formula  space group  case  experiment  theory  remark  result
C$_{31}$H$_{27}$NO  P1  -1.2% biaxial strain parallel to (100)  -  HSE06+D3(BJ)  -  calculated E$_{gap}$ 2.70 eV
Ag$_{4}$SiGeS$_{6}$  P1  -  -  TASK  doubtful  directional harmonic mean hole mass ⟨1/m$_{h}$*⟩⁻¹ 1.493 m0
MgTcF6  R-3  -  -  r2SCAN  -  calculated E$_{gap}$ 0.00 eV
VNb$_{6}$  R$\bar{3}$  -0.75% biaxial strain parallel to (0001)  -  r2SCAN  -  calculated E$_{gap}$ 0.00 eV
In$_{3}$AgAu$_{3}$Sb$_{2}$  C222  -  -  HSE06  -  DOS within ~0.4 eV of E$_{F}$ 0.294 states/eV per atom
C3H9ClSi  P21/m  -  -  HSE06+D3  -  calculated E$_{gap}$ 7.24 eV
sodium tantalum oxide  Fd$\bar{3}$m  -  NaTaO3 (Pnma): static permittivity 113.8 (polycrystal, microwave measurement at 3.52 GHz)  PBEsol  -  total (electronic + ionic) dielectric constant 89.3
Zn$_{4}$MgS$_{3}$Te$_{2}$  R3m  -  -  PBEsol  -  calculated smallest direct gap 0.210 eV